Calculated properties

CaCoO2 in P4/mmm, at 4 GPa by AM05 -> spin polarisation near the Fermi level -75.65 %, largest spin moment on one atom 1.657 μB
monoclinic GeF4 in C2/c by r2SCAN+D3(BJ) -> volume 14 Å³/atom [experiment: GeF4 (I-43m): volume = 16.50 Å³/atom (diffraction)]
trigonal scandium carbide (Sc2C) in P-3m1, P = 4 GPa by HISS -> computed band gap 0.0 eV
orthorhombic Mn-Fe-Pt-Ni compound MnFePt2Ni4 in Pmm2 by r2SCAN-L -> density of states within about 0.2 eV of the Fermi level 0.606 states/eV per atom, spin polarisation near the Fermi level -42.47 %, largest spin moment on one atom 3.634 μB
monoclinic TaNbCN in C2 by PBEsol -> computed band gap 0.0 eV
monoclinic silver manganese indium telluride (AgMnInTe3) in Cm, 120° spin-spiral state by B3LYP -> computed band gap 1.7 eV
AuBi3O6 in P2/m by WC -> formation energy -1.0 eV/atom
tetragonal SiTe2 in I4/mcm, P = 4.5 GPa by WC -> volume 23 Å³/atom
HfAl2F8 in C2/m by HSE06 (remark: doubtful: it includes the strain energy of another functional's geometry) -> formation energy -3.5 eV/atom
monoclinic K3ScH2F4 in C2/m by HSE06 -> computed smallest direct gap 5.384 eV
monoclinic ordered BeHg0.5Zn0.5S2 in Cm by r2SCAN -> computed band gap 2.2 eV
monoclinic Cr-Ru-Ir compound CrRu2Ir6 in C2/m, (001) biaxial strain, ε = +1.6% by PBEsol -> computed band gap 0.0 eV
rhombohedral manganese gallium germanide (Mn4GaGe3) in R3 by mBEEF -> magnetic moment 1.3 μB/atom
monoclinic PbGe3SSe3 in Cm, -1.5% strain applied along the [010] axis by HISS -> volume 25 Å³/atom
vanadium chloride (VCl3), freestanding sheet, at the lattice parameters of TiCl3 by r2SCAN -> magnetic moment 0.5 μB/atom
trigonal ordered Hf1.5Ti0.5CSe in P-3m1 by SevenNet-l3i5 (machine-learned potential) -> volume 15 Å³/atom
Co2Au2CuSb in P-6m2 by AM05 -> density of states within about 0.2 eV of the Fermi level 1.098 states/eV per atom, spin polarisation near the Fermi level -47.99 %, largest spin moment on one atom 1.377 μB
L12 TaIr3 in Pm-3m by MACE-MPA-0 (machine-learned potential) -> shear modulus (Hill average) 222.1 GPa, Young's modulus (Hill average) 560.5 GPa, elastic constant C11 637.5 GPa, elastic constant C12 269.4 GPa, elastic constant C44 251.8 GPa, Poisson's ratio (Hill average) 0.262
tetragonal ordered Mg0.5Cd0.5Se in P-4m2, at the lattice parameters of MgCdS2 by HSE06 -> bulk modulus 87 GPa
orthorhombic Al2W3O12 by HSE06 -> computed band gap 6.1 eV
orthorhombic HNiSe2 in Pmn21 by r2SCAN+rVV10 -> volume 17 Å³/atom
trigonal Mg-Pd-Ga compound Mg3Pd4Ga2 in P-3m1, (0001) biaxial strain, ε = -2.4% by HSE12 -> computed band gap 0.0 eV
cubic magnesium manganese fluoride (MgMnF6) in Fm-3m, up-down-up-down spin configuration by PBEsol -> largest spin moment on one atom 2.311 μB, energy relative to the parallel start -4.200 meV per Mn atom
tetragonal zirconium cobalt nickel silicide (Zr2Co3NiSi4) in P-4m2 by LDA -> volume 13 Å³/atom